First-principles data

Ta₂Re₇ (P3̄m1) by HSE → theoretical bandgap energy 0.0 eV
Ti₅VAlC₃ (R3m), +1% uniaxial deformation along [0001], cell otherwise fixed by r²SCAN → theoretical bandgap energy 0.0 eV
Ni₂Cu₂Al₃ (I4mm), ε_biax = -1.2% in the (001) plane by r²SCAN+rVV10 → theoretical bandgap energy 0.0 eV
calcium orthovanadate (C2) by r²SCAN → theoretical bandgap energy 3.9 eV; vs measured: Ca3V2O8 (R3c): band gap 3.55 eV (powder, UV-vis diffuse reflectance)
Fe₁₃CoIr₂ (P4/mmm) by optB86b-vdW+SOC → theoretical bandgap energy 0.0 eV
Y₂ScInAs₄ (I4̄m2) by HSE → theoretical bandgap energy 0.0 eV
Zr₈FeCoZn₂ (I4/mmm) by HSE → theoretical bandgap energy 0.0 eV
S (Pnnm), at 1.5 GPa by HSEsol → theoretical bandgap energy 2.8 eV; vs measured: S (Fddd) at ambient pressure: band gap 2.6 eV (300 K)
Ba₃SrMg₂Si₄O₁₄ (Cm) by vdW-DF-C09 → theoretical bandgap energy 4.5 eV
CrSeS (P3m1), lattice fixed to that of VSeS by HSE → theoretical bandgap energy 0.0 eV
ZrGeSi₂O₈ (Pm) by DD-r²SCANH → theoretical bandgap energy 4.1 eV
MgVN₂ (R3̄m), opposite spins on successive (101̄1) layers by HSE (remark: doubtful: the cells may be in different spin or electronic states, so their differences needn't come from the stated change) → theoretical bandgap energy 1.1 eV
SnAu₂GeP₄ (I4̄2m) by GGA-PBEsol → theoretical bandgap energy 0.0 eV
FePd5Sb (P4/mmm), -2.25% uniaxial strain along [110], other dimensions held by HSEsol → theoretical bandgap energy 0.0 eV
ilmenite-type CuVO₃ (R3̄), uniaxially strained by +3% along [0001] by HSE → theoretical bandgap energy 1.5 eV
Pt₂VMo₂Se₁₀ (P3̄m1) by HSE → theoretical bandgap energy 0.0 eV